Calculated properties

- ZnGeO<sub>3</sub> (C2/c, no. 15): PBE volume per atom 12.5 A^3/atom
- Mn<sub>3</sub>AgRb<sub>2</sub>F<sub>12</sub> (R-3m, no. 166): PBE+U maximum site-projected spin moment 3.860 μ_B
- Mo<sub>2</sub>Ta (Fmmm, no. 69): PBE unit-cell parameter a 3.205 Å, b lattice parameter 4.596 Å, unit-cell edge length c 13.46 Å, mass per unit volume 12.49 g/cm^3, avg. NN distance r<sub>NN</sub> 2.727 Å, shortest Mo–neighbor distance in the first coordination shell 2.697 Å
- SnTiCa<sub>2</sub>O<sub>6</sub> (P4/mmm, no. 123): r2SCAN volume per atom 12.2 A^3/atom
- AlInO<sub>3</sub> (P6<sub>3</sub>/mmc, no. 194), under biaxial strain of -1% in the (10-10) plane: HSE06@PBE calculated energy gap 3.81 eV
- tetragonal perovskite TiPbO<sub>3</sub>: PET-OMat-S (machine-learned potential) (remark: doubtful: it relaxed to a cell whose proportions differ from the given one's by over 8%) volume per atom 14.0 A^3/atom; vs measured: volume 12.63 Å³/atom (diffraction)
- cubic GeTe: PBEsol calculated direct band gap 0.161 eV
- ordered EuS<sub>0.5</sub>Te<sub>0.5</sub> (P4/mmm, no. 123): PBE Debye temperature Θ<sub>D</sub> from the average sound velocity 224.7 K